crystal; space group; case; functional; remark; result; experiment
PdPtMg4Ge2(11-20) surface; No. 187; 8.8 Å slab; r2SCAN+SOC; doubtful: it includes the strain energy of another functional's geometry; E_surf 0.94 J/m²; -
chalcopyrite SnCdAs2; No. 122; substitutional magnesium impurity at the tin site, site fraction 1/8; HSE06; -; "computed largest eigenvalue gap in the neighborhood of the Fermi level 0.339 eV; computed E_gap (HOMO-LUMO) 0.000 eV"; undoped SnCdAs2 (I-42d): band gap 0.26 eV
Cu2Al2S3Se; C2; Co substituting for Cu, 1 in 8; PBEsol; -; "cell spin magnetic moment 2 μB; maximum local spin moment 1.596 μB"; -
WZn2O4(001) surface; No. 15; 10.8 Å slab; HSE06; doubtful: this method may have relaxed the cell to another structure than the given one; computed bandgap energy 2.62 eV; -
HfEuS3(001) surface; No. 62; 12.9 Å slab; r2SCAN; -; E_surf 0.74 J/m²; -
W3Nb; No. 71; -; r2SCAN+SOC; doubtful: the average over energy may be far from the value at the Fermi level itself, and can even change the other way; mean density of states in a window of roughly ±0.4 eV centred on EF 0.390 states/eV per atom; -
Ag6TeO8; No. 148; -; r2SCAN+D3(BJ)-ATM; -; mean density of states in a window of roughly ±0.4 eV centred on EF 0.369 states/eV per atom; -
Al4CuAg2; No. 44; -; r2SCAN; -; "lattice parameter a 2.815 Å; lattice parameter b 3.863 Å; unit-cell parameter c 19.96 Å"; -
alpha-As2Te3; C2/m; Be substituting for As (6-fold site), 5% Be; r2SCAN+rVV10; -; "lattice parameter a 14.60 Å; lattice parameter b 4.003 Å; unit-cell parameter c 9.985 Å; mean distance between the dopant and its 6 nearest neighbours 2.833 Å; relative change in mean atomic volume -0.276 %"; -
PtSnO4; No. 10; substitutional vanadium impurity at the tin site, site fraction 1/4; SCAN+rVV10; doubtful: it includes the strain energy of another functional's geometry; substitution energy -2.52 eV; -
Mn2LaSiN(100) surface; No. 63; 5.7 Å slab; HSE06; "not the ground state; doubtful"; work function Φ 3.26 eV; -
GaIn2P3; No. 31; -; r2SCAN; -; "lattice parameter a 4.063 Å; lattice parameter b 12.26 Å; unit-cell parameter c 5.737 Å"; -